LaTiNO2 (Pmma)
functional: r2SCAN
calculated band gap: 1.1 eV

NbWMo2S8 (P3m1, trigonal), biaxially strained by +1.5% in the (0001) plane
functional: PBE+D3(BJ)
calculated band gap: 0.0 eV

B1 KBr
functional: PBE
calculated band gap: 4.3 eV
observed: band gap 7.4 eV (rock salt, mostly low-temperature values)

Al3PAs2 (Imm2, orthorhombic), under uniaxial strain of +2% in the [010] direction
functional: PBEsol
calculated band gap: 1.2 eV

cubic perovskite CaHfO3 (Pm-3m)
functional: WC
calculated band gap: 3.6 eV

vacancy-ordered double perovskite Cs2SnCl6
functional: r2SCAN0
calculated band gap: 5.0 eV
observed: optical gap 4.53 eV (powder, diffuse reflectance)

Hf2ZrNbO8 (Pmm2, orthorhombic), biaxially strained by +2.4% in the (010) plane
functional: SCAN
calculated band gap: 0.0 eV

Ag2S (Cmcm, orthorhombic), under uniaxial strain of -1.5% in the [100] direction
functional: PBEsol
calculated band gap: 0.9 eV
observed: unstrained Ag2S (P21/c): band gap 1.0 eV (diffuse reflectance spectroscopy)

HfZr3N4 (Cmmm), -0.8% biaxial strain in the (010) plane
functional: PBE
calculated band gap: 0.0 eV

Ti4CrN5 (I4/m, tetragonal)
functional: LAK
calculated band gap: 0.0 eV

rock-salt ScN, biaxially strained by -2% in the (001) plane
functional: PBE
calculated band gap: 0.0 eV
observed: unstrained ScN (rock salt, Fm-3m): band gap 1.2 eV (ARPES)

Sb2SeTe2, ultrathin sheet
functional: LDA (VWN)
calculated band gap: 0.8 eV